[MACE-MPA-0 (machine-learned potential)] Sc3CuS3Te2 (P-62m, no. 189): mean atomic volume = 33.2 Å^3/atom
[PET-OMat-S (machine-learned potential)] HfZr2N3 (P-3m1, no. 164): mean atomic volume = 12.0 Å^3/atom
[r²SCAN] NaLi5 (P-62m): mean atomic volume = 23.9 Å^3/atom
[PW91] ScGa3O6 (R3): mean atomic volume = 10.6 Å^3/atom
[PBE] KNa2Au3Sb2 (R3m, no. 160): mean atomic volume = 28.9 Å^3/atom
[vdW-DF-C09] cadmium (Fm-3m, no. 225): mean atomic volume = 20.7 Å^3/atom; vs experiment: Cd (P63/mmc): volume = 21.59 Å³/atom (diffraction)
[PBEsol] ordered Hf0.5Zr0.5O2 (I-4m2, no. 119): mean atomic volume = 14.1 Å^3/atom
[PET-MAD-S 1.6 (machine-learned potential)] BaSr4Al9 (R-3m, no. 166): mean atomic volume = 25.7 Å^3/atom
[PBE] TiSi4C5 (R3m, no. 160): mean atomic volume = 11.0 Å^3/atom
[LDA] InGa2As3 (Imm2): mean atomic volume = 23.8 Å^3/atom
[PBE+D3(BJ)] MgZnSSe (P3m1, no. 156): mean atomic volume = 22.5 Å^3/atom
[PET-OMat-S (machine-learned potential)] Sn3PbS4 (Pm-3m, no. 221): mean atomic volume = 25.5 Å^3/atom
[PBEsol] praseodymium (P6_3/mmc, no. 194) (remark: doubtful): mean atomic volume = 22.9 Å^3/atom; vs experiment: Pr (Fm-3m): volume = 34.37 Å³/atom (diffraction)
[MACE-MPA-0 (machine-learned potential)] ZnPb (Pm-3m, no. 221): mean atomic volume = 24.4 Å^3/atom
[PBE+D3(BJ)] ordered HgTe0.5Se0.5 (P-4m2, no. 115): mean atomic volume = 32.4 Å^3/atom
[MACE-MPA-0+D3(BJ) (machine-learned potential)] tellurium-I (remark: doubtful: it relaxed to a cell whose proportions differ from the given one's by over 8%): mean atomic volume = 30.8 Å^3/atom; vs experiment: volume = 33.77 Å³/atom (diffraction)
[PET-OMAD-S (machine-learned potential)] Sc8AlInN10 (P2/m, no. 10): mean atomic volume = 11.0 Å^3/atom
[PET-OMAD-S (machine-learned potential)] ScZr2C3 (I4/mmm): mean atomic volume = 12.6 Å^3/atom
[PBE+D3(BJ)] Te2S (C2, no. 5): mean atomic volume = 27.6 Å^3/atom
[PBE+D3(BJ)] CrB-type strontium monosilicide: mean atomic volume = 26.6 Å^3/atom; vs experiment: volume = 27.64 Å³/atom (diffraction)
[MEAM (force field)] CoPd (Fd-3m): mean atomic volume = 13.1 Å^3/atom
[PBE] MoRuN2 (Pnnm, no. 58): mean atomic volume = 9.9 Å^3/atom
[SevenNet-0+D3(BJ) (machine-learned potential)] WSSe (Cm, no. 8): mean atomic volume = 18.8 Å^3/atom
[LDA] BiSb3Te6 (Pm): mean atomic volume = 32.4 Å^3/atom
[PET-OMAD-S (machine-learned potential)] zinc-blende gallium phosphide: mean atomic volume = 20.1 Å^3/atom; vs experiment: volume = 20.24 Å³/atom (diffraction)
[r²SCAN] BaSr3Al2Nb2O12 (I4mm): mean atomic volume = 12.2 Å^3/atom
[MACE-MPA-0 (machine-learned potential)] SiGe2N4 (Imma, no. 74): mean atomic volume = 9.5 Å^3/atom
[PET-OMat-S (machine-learned potential)] ordered Zr0.5Ti0.5N (R-3m, no. 166): mean atomic volume = 10.9 Å^3/atom
[r²SCAN] AlIn3 (I4/mmm): mean atomic volume = 24.0 Å^3/atom
[r²SCAN] layered LiTiO2 (R-3m, no. 166): mean atomic volume = 9.0 Å^3/atom
[PBE+D3(BJ)] ilmenite-type zinc metastannate (R-3, no. 148): mean atomic volume = 11.6 Å^3/atom
[PET-OMat-S (machine-learned potential)] IrPd2NiGe2 (P-4m2, no. 115): mean atomic volume = 14.9 Å^3/atom